Simulation summary

DFT-r2SCAN run on GaInN₂ (space group Cm), Sn at the Ga position (site 2 of 3), site fraction 1/9 finished: calculated widest gap in the density of states around EF = 0.564 eV, calculated highest occupied to lowest unoccupied eigenvalue gap = 0.000 eV [measured: In0.5Ga0.5N (alloy, wurtzite, P63mc): band gap 1.75 eV (film, 295 K, optical absorption)]
WC run on Fe (space group Im-3m), (1 1 0)-oriented surface, 13.6 Å thick finished: density of states within about 0.2 eV of the Fermi energy = 1.032 states/eV per atom, spin polarization around the Fermi energy = 26.54 %, largest local spin magnetic moment μ_spin = 2.258 Bohr magnetons
DFT (LDA) run on Pb4SnSe5 (space group I4/mmm), (100) surface, 8.5 Å film finished: electron affinity χ = 4.0 eV
DFT-PBEsol run on Al₅Ni₂PtRu₂ (space group P4/mmm) finished: density of states within about 0.2 eV of the Fermi energy = 0.457 states/eV per atom, G_VRH = 89.79 GPa, VRH Young's modulus = 233.4 GPa, elastic constant C11 = 264.5 GPa, elastic constant C12 = 168.5 GPa, elastic constant C13 = 141.2 GPa
PBE+D3 run on low cristobalite (SiO₂), (0 0 1)-oriented surface, 5.3 Å thick (remark: doubtful: it includes the strain energy of another functional's geometry) finished: specific surface energy = 2.0 J/m^2 [measured: SiO2 (amorphous): mean surface energy 0.27 J/m² (surface enthalpy)]
PBE+D3(BJ) run on Zn₅MgO₆ (space group P31m), (10-10)-oriented surface, 9.9 Å thick (remark: doubtful: it includes the strain energy of another functional's geometry) finished: specific surface energy = 1.2 J/m^2
DFT (LDA) run on Cu₂Co, (0001) surface slab, slab thickness ca. 13 Å, Miller indices {111} in the underlying cubic lattice, Mg substitution at the outermost Cu positions finished: total magnetic moment per atom = 0.4 μB/atom
vdW-DF-cx run on TiBr₃Cl (space group P2) (remark: doubtful) finished: harmonic average of the effective mass of holes over crystal directions = 1.807 m_e
HSEsol run on TiZrO₄ (space group I-4m2), (1 0 0)-oriented surface, 7.8 Å thick finished: VBM depth below vacuum = 7.9 eV
DFT-HSE06 run on GeSiO₄ (space group P-42₁m) finished: calculated Eg = 4.6 eV
DFT-PBE run on GeBi₂Te₄, ultrathin sheet (remark: doubtful) finished: electron affinity χ = 4.0 eV
PBE+D3(BJ) run on As (space group Cmce) finished: a-axis lattice constant = 3.745 Å, unit-cell edge length b = 10.82 Å, c = 4.290 Å, ρ_calc = 5.726 g/cm^3, average nearest-neighbor distance = 2.484 Å, avg. interlayer spacing = 5.410 Å [measured: a = 3.64, b = 11.09, c = 4.46 Å (orthorhombic black-phosphorus type, X-ray diffraction, on the paper's own axes), density 5.577 g/cm³ (arsenolamprite, calculated from X-ray cell)]
HSE06@PBE run on wurtzite AlSb (space group P6₃mc), (11-20)-oriented surface, 13.1 Å thick finished: VBM depth below vacuum = 5.2 eV [measured: AlSb (F-43m): ionisation energy 5.2 eV]
PET-MAD-S 1.6 (machine-learned potential) run on Ge₅Si (space group I-4m2), Al at the Si position, site fraction 1/5 finished: ΔE_sub = -0.1 eV
DFT (LDA) run on AlGa₂PAs₂ (space group Imm2), (0 1 0)-oriented surface, 12.0 Å thick finished: electron affinity χ = 4.3 eV
PET-MAD-S 1.6 (machine-learned potential) run on InAlPAs (space group Cm) finished: atomic volume = 24 Å³/atom